Calculated properties

Q: What does DFT (r2SCAN) give for RbBO2 (space group Fd-3m)?
A: The electronic contribution to the dielectric constant is 3.19, the min. optical phonon freq. is 172 cm⁻¹, the highest phonon frequency at Γ with the non-analytical term correction is 994 cm⁻¹ and the width of the negative-permittivity region between 770 and 1250 cm⁻¹ is 122 cm⁻¹.

Q: What does a switching path (energies and Berry phases in r2SCAN) give for CsKSn2O3 (space group Cm)?
A: The intrinsic ferroelectric switching field Esw is 9.1 MV/cm.

Task: estimate the DFT (r2SCAN) result for LuZnSiAs (space group P4/nmm).
Answer: cell volume per atom 18.3 Å3/atom

When Ag2SeO3 (P21/c) is measured, the volume is 14.53 Å³/atom (diffraction).
Q: What does rev-vdW-DF2 give for Ag2SeO3 (space group P3)?
A: The cell volume per atom is 15.5 Å3/atom.

Q: What does a learned potential, Reuss's bound at 300 K, on a structure that the potential relaxed and DFT didn't give for NbV2P (space group P42/mmc)?
A: The bulk modulus in the Reuss approximation at 300 K computed with a machine-learned force field is 190 GPa.

Task: estimate the phonons at Γ and the response to a field (r2SCAN+rVV10) result for TlScSe2 (space group R-3m) (temperature: 600, carriers: electrons, doping: 19).
Answer: zero-frequency dielectric constant ε(0) given to AMSET 25.7 and effective polar phonon frequency in energy units 22 meV

Task: estimate the DFT (r2SCAN) result for YbBe2Si2 (space group C2/m).
Answer: mass density 5.73 g cm⁻³, cohesive energy per atom 4.15 eV atom⁻¹ and total density of states (TDOS) at EF 0.134 per eV per atom

Q: What does DFT (PBE) give for Mg4Pt4Ga (space group I4/mmm) (wavelength: 633, thickness: 10)?
A: The C* is 7, the solar absorptance of a flat surface is 30 %, the light transmittance τv for a 10-nm-thick layer is 35 % and the width of the hyperbolic energy window is 0.00 eV.